Computed values

NbMn6Ir6 (Cmmm)
functional: r2SCAN
mean atomic volume: 14 Å3/atom

Zr<sub>2</sub>Fe<sub>3</sub>Sn (R-3m)
functional: PBE
mean atomic volume: 16 Å3/atom

YbAl<sub>2</sub> (Fd-3m)
functional: r2SCAN
mean atomic volume: 20 Å3/atom

Sr<sub>3</sub>La<sub>2</sub>Al<sub>2</sub>O<sub>9</sub> (I4/mmm)
functional: r2SCAN
mean atomic volume: 13 Å3/atom

CaEu<sub>3</sub>N<sub>2</sub> (R3m)
functional: r2SCAN
mean atomic volume: 24 Å3/atom

TaCoNi (Imma)
functional: r2SCAN
mean atomic volume: 13 Å3/atom

Rb<sub>5</sub>NaSe<sub>3</sub> (Amm2)
functional: r2SCAN+rVV10
mean atomic volume: 35 Å3/atom

rock-salt InN (Fm-3m)
functional: r2SCAN
mean atomic volume: 13 Å3/atom
observed: InN (P63mc): volume = 15.39 Å³/atom (diffraction)